DFT results

We ran RPBE on rutile SnO2 (P42/mnm) and found that its volume is 13.3 A^3/atom. As measured, it has a volume of 11.91 Å³/atom (diffraction).
When rock-salt caesium chloride is calculated with HSE06@PBE, the calculated largest gap near EF is 6.174 eV and the calculated energy gap between occupied and unoccupied states is 6.174 eV. As measured, CsCl (Pm-3m) has a band gap of 8.3 eV.
When AuGa₂InSb₄ (Pm) is calculated with GGA-PBE, the unit cell dimension a is 7.585 angstrom, the b lattice parameter is 4.460 angstrom, the unit cell dimension c is 7.831 angstrom, the ρ_calc is 6.187 g cm⁻³, the ⟨dNN⟩ is 2.712 angstrom and the mean bond length at the Au site for 4-fold coordination is 2.699 angstrom.
When chromium silicon tritelluride (CrSiTe₃) (R3̄) is calculated with r2SCAN+rVV10 (remark: doubtful: it includes the strain energy of another functional's geometry), the E_form is -0.32 eV per atom.
We ran GGA-PBEsol on a neutral Cu interstitial in GeSi5C6 (P3m1) (48-atom cell) (remark: doubtful) and found that its M_tot per cell is 0.026 μB and its largest on-site spin moment is 0.001 μB.
When a 2D sheet of 1T-hafnium(IV) selenide (P3̄m1) (3 layers) is calculated with PBE0@PBE, the valence band maximum below the vacuum level is 6.25 eV.
When La substituting for Th in ThSc3As4 (Pm-3m) (1 in 4) is calculated with r²SCAN, the unit cell dimension a is 5.686 angstrom, the ⟨dNN⟩ (dopant site, 6-fold coordination) is 2.857 angstrom and the per-atom volume change ΔV/V0 is 0.331 %.
We ran revPBE on a 2D sheet of ordered GeS₀.₅Se₀.₅ (P2₁/m) (4 layers) and found that its calculated minimum direct band gap is 1.151 eV. Experimentally, bulk GeS0.5Se0.5 (alloy, Pnma) has a smallest direct gap of 1.38 eV (polarised absorption and photoreflectance).
When Co₂PdPtSi₄ (Pm) is calculated with LAK (remark: doubtful: it includes the strain energy of another functional's geometry), the E_form is -0.34 eV per atom.
We ran GGA-PBEsol on the SnAuNi₂ (001) surface (Cmcm) (6.4 Å film) and found that its E_surf is 1.27 J/m^2.
When CdMg₂C₃N₆ (C2/m) is calculated with GGA-PBEsol, the ⟨ε∞⟩ is 3.825 and the isotropically averaged refractive index n(λ → ∞) is 1.956.
We ran GGA-PBEsol on InScSi₂O₇ (C2) and found that its unit cell dimension a is 6.571 angstrom, its b lattice parameter is 8.582 angstrom and its unit cell dimension c is 4.717 angstrom.
When the (001) surface of rock-salt YN (Fm-3m) (9.8 Å film) is calculated with GGA-PBE, the ⟨dNN⟩ is 2.346 angstrom, the geometric slab thickness excluding atomic radii is 7.220 angstrom and the smallest interatomic separation is 2.338 angstrom.
When a (101̄0) slab of Sn₂CuAu (about 8 Å thick) is calculated with PBE+D3, the calculated bandgap is 0.00 eV.
We ran r2SCAN0 on the ordered In₀.₅Ga₀.₅As (112̄0) surface (P3m1) (4.1 Å film) and found that its CBM depth below vacuum is 3.07 eV.
We ran AM05 on a neutral O vacancy defect (next to 1 Ga and 3 In) in AlGaIn₂O₆ (P6̄m2) (30-atom cell) and found that its calculated largest gap near EF is 0.605 eV and its calculated energy gap between occupied and unoccupied states is 0.455 eV.